Calculated properties

| crystal | space group | system | theory | remark | result | observed |
|---|---|---|---|---|---|---|
| MgHgO2 | R-3m | - | DFT (PBEsol) | - | hole conductivity effective mass (directional harmonic mean) 1.297 m₀; modulus of rigidity (Hill average) 29.39 GPa; Young's modulus E in the Hill approximation 80.54 GPa; elastic modulus C11 144.0 GPa; elastic modulus C12 48.34 GPa | - |
| Cs2HgF5 | P4/mmm | - | HSE12 | - | bulk elastic modulus 16 GPa | - |
| MoO2Br2 | Cc | - | DFT-LDA | - | computed Eg (direct) 1.132 eV | - |
| ZnO | P3m1 | - | r2SCAN+D3(BJ) | - | mean atomic volume 11.7 Å³ per atom | ZnO (P63mc): volume = 11.90 Å³/atom (293 K, diffraction) |
| Ti2W2C3 | Imm2 | - | DFT (r2SCAN) | - | electronic density of states near the Fermi level (within about 0.2 eV) 0.384 states/eV per atom | - |
| Zr2SSeTe2 | R3m | - | DFT-LDA | doubtful: it includes the strain energy of another functional's geometry | E_form -1.10 eV atom⁻¹ | - |
| Mg3ZnS3Se | P3m1 | - | hybrid DFT (HSE06) | - | computed band-gap energy 3.35 eV | - |
| NbPdGe | P-6m2 | - | DFT (r2SCAN) | - | bulk resistivity × MFP, c direction 9.564 10⁻¹⁶ Ω m² | - |
| VMoSi2Ge2 | Cm | - | hybrid DFT (HSE06) | - | E_form -0.30 eV atom⁻¹ | - |
| LaAuSe2 | Pnnm | - | DFT (r2SCAN) | doubtful | hole conductivity effective mass (directional harmonic mean) 0.730 m₀ | - |
| Au2SnSb | R-3m | +1.5% biaxial strain in the (11-20) plane | r2SCAN+rVV10 | - | electronic density of states near the Fermi level (within about 0.2 eV) 0.440 states/eV per atom; average vF 10.37 10⁵ m/s; E_strain 2.983 meV/atom; mean in-plane normal stress in the tension-positive convention 1.355 GPa | - |
| SC16 GaAs | Pa-3 | +1% uniaxial strain along [001] | DFT (PBEsol) | - | lowest optical-branch frequency at the BZ center (negative for an imaginary mode) 60.53 cm-1 | - |